Nb3Ir (Pm-3n): calculated and measured properties

Band gap. Measurements give 0 eV (a metal, no gap). Calculations give 0.00 eV with revTPSS, 0.00 eV with r2SCAN+SOC, 0.00 eV with HSE06, 0.00 eV with r²SCAN, 0.00 eV with optB88-vdW, 0.00 eV with SOGGA, 0.00 eV with rMS-RPBEl, 0.00 eV with PBEsol, 0.00 eV with LAK, 0.00 eV with PBE, 0.00 eV with LDA, 0.00 eV with MN15-L, 0.00 eV with vdW-DF2 and 0.00 eV with vdW-DF-cx.

Lattice constant a. In the lab it is 5.135 Å (experimental value quoted from ICSD 640833) and 5.136 Å (Cr3Si type (A15)). Calculations give 5.103 Å with AM05, 5.205 Å with rVV10, 5.19 Å with B3LYP, 5.099 Å with HSEsol, 5.11 Å with PBEsol, 5.164 Å with PBE, 5.13 Å with HSE06, 5.148 Å with r²SCAN, 5.08 Å with revPBE+D3, 5.171 Å with BEEF-vdW, 5.132 Å with PBE0, 5.274 Å with vdW-DF2, 5.182 Å with revPBE and 5.128 Å with r2SCAN0.

Superconducting temperature. Experiment gives 1.76 K (A15). Calculations give 1.2 K with r²SCAN, 2 K with Eliashberg theory (on r2SCAN's linear response, with PBEsol's spin-orbit correction), by isotropic Eliashberg theory, 6.7 K with PBEsol+SOC, by McMillan's formula, 1.3 K with r2SCAN, by Allen and Dynes formula, 6.4 K with PBEsol+SOC, 1.3 K with r2SCAN, by McMillan's formula and 6.9 K with PBEsol+SOC, by Allen and Dynes formula.